Compound	Symmetry	Case	Method	Remark	Theoretical band gap [eV]	measured
TiSi3C4	Amm2	+1% biaxial strain in the (001) plane	DFT-HSE06	-	2.38	-
AsSeCl	#12	at 1 GPa	TASK	-	1.52	-
SnPdAu	#129	-	DFT-r2SCAN	-	0.00	-
Pb2Pt3Ti3Si	#156	-	DFT-HSE06	-	1.07	-
InAgGeO4	#82	-	DFT-HSE06	-	2.42	-
ordered AlP0.25As0.75	#160	ε_biax = +2% in the (0001) plane, all other strains zero	DD-r2SCANH	-	2.25	-
ordered Hf0.5Ti0.5S2	#164	-	r2SCAN0	-	2.00	-
Ta2Zr3	Fmmm	-	DFT-HSE06	-	0.00	-
AuBa	#194	-	HSE03	-	0.00	-
2H-WSe2	P63/mmc	+1.5% shear strain between [11-20] and [0001]	rMGGAC	-	1.21	unstrained WSe2 (2H, P63/mmc): band gap = 1.2 eV
ordered In2Se2.5S0.5	#6	at the lattice parameters of Sc4Se5S	DD-RSH-CAM	-	1.42	-
ordered RbNa0.5Li0.5Se	#115	-	M11	-	7.34	-
Ni3Ti2ZrSi3	#156	+3% (0001) biaxial strain	QSGW	-	0.69	-
Pb3SnTe4	#221	-	DFT-r2SCAN	-	0.29	-
PbSnCd2PAs3	#1	-	DFT-HSE06	-	0.00	-
La3Bi6Sb2As	C2/m	-	SOGGA11	doubtful: the cell isn't fully relaxed	0.00	-
ZnSrBaGe	#38	-	MS-B86bl	-	0.00	-
Ga4NP2As	#25	at the lattice parameters of Al4NP2As	DFT-HSE06	-	1.10	-
BVO4	I41/amd	-	HLE17	-	1.06	-
TlNa2KBrCl3	#6	-3% (001) biaxial strain	CAM-B3LYP	-	7.00	-
CdO	P63/m	-	SCAN	-	0.41	CdO (Fm-3m): optical gap = 2.1 eV (mostly optical values, may exceed electronic gap)
CaHfN2	R-3m	-	r2SCANh	-	1.51	-
MoCrSi4C6	#156	-	HSE12s	-	0.00	-
Al6AsSb5	#25	-	mBJ	-	1.49	-
NiHg	#221	-0.75% (001) biaxial strain	HISS	-	0.00	-
Pt5Ca	#191	at the lattice parameters of CePt5	DFT-HSE06	-	0.00	-
ScGd5TeO12	#1	-	HISS	-	5.73	-
In2LiSbTe2	#119	-1.5% (110) biaxial strain	RS-DDH	-	1.04	-
AlFe2Si	#225	-	HSE12s	-	0.00	-
rock-salt magnesium monoxide	-	ε_[001] = +1%, uniaxial	GW (G0W0 from HSE06)	-	8.10	unstrained MgO (rock salt, Fm-3m): band gap = 7.83 eV
OsFrF6	#166	-	r2SCANh	-	3.32	-
Sc3Se2S	#63	-	DFT-PBEsol	-	0.00	-